Simulation summary

orthorhombic ZnGdCsTe3 [Cmcm] was studied in PBEsol, where its spin contribution to the Gd magnetic moment equals 6.90 μB. monoclinic Mn2Al3Si3O14H3 [P21/m] was studied in rev-vdW-DF2 (remark: in its own antiferromagnetic order), where its magnetic moment per atom equals 0.00 μB/atom. monoclinic CuO [C2/c] was studied in r2SCAN+D3 (remark: with HSE06's ε∞), where its highest Γ-point phonon frequency including LO-TO splitting equals 657 cm⁻¹. Within PBEsol, chalcopyrite MnGeAs2 is found to have a spin contribution to the Mn magnetic moment of 3.55 μB. Within G0W0 from HSE06, orthorhombic CdCs2Ge3S8 [P212121] (using the r2SCAN-rVV10 relaxed structure) is found to have a theoretical bandgap energy of 4.31 eV. As measured, CdCs2Ge3S8 (P212121) has a band gap of 3.38 eV (orthorhombic). tetragonal spinel LiZnNbO4 [P4322] was studied in HSE06+D3, where its lattice parameter a equals 6.020 Å and its unit cell dimension c equals 8.289 Å. Experimentally, it has a = 6.082 Å (tetragonally distorted spinel). Within r2SCAN, tetragonal InLa4SbS9 [P41212] is found to have an energy of cohesion of 5.03 eV per atom. Within r2SCANh, sodium β-alumina (Al11NaO17) is found to have a theoretical bandgap energy of 6.37 eV. As measured, it has a band gap of 6.0 eV (β-alumina). åkermanite (MgCa2Si2O7) was studied in r2SCAN+rVV10, where its cell volume per atom equals 12.6 Å³/atom. As measured, it has a volume of 12.81 Å³/atom (297 K, diffraction). Within r2SCAN+U, γ-Ni2SiO4 is found to have an elastic stiffness constant C33 of 373 GPa, an elastic stiffness constant C44 of 109 GPa and an elastic stiffness constant C66 of 109 GPa. When it is measured, the C44 is 106 GPa (single crystal, 293 K, Brillouin spectroscopy). ErAu [Pm-3m] was studied in rVV10, where its lattice parameter a equals 3.590 Å. Experimentally, ErAu (Pm-3m) has a = 3.527 Å (diffraction). hexagonal ZnCaOS [P63mc] was studied in r2SCAN+D3, where its lattice parameter a equals 3.733 Å and its unit cell dimension c equals 11.254 Å. Experiment gives ZnCaOS (P63mc) a = 3.757 Å (hexagonal). tetragonal Ni2YB2C [I4/mmm] was studied in PBE+D3, where its enthalpy of formation equals -0.54 eV per atom. Within HSE06, antifluorite K2Se (using the r2SCAN-rVV10 relaxed structure) is found to have a theoretical min. direct gap of 3.20 eV. garnet-type Al2Co3Si3O12 was studied in PBE+U, where its spin contribution to the Co magnetic moment equals 2.65 μB. Within PBE0, cubic ZnLi2Ge [F-43m] is found to have a theoretical min. direct gap of 1.80 eV.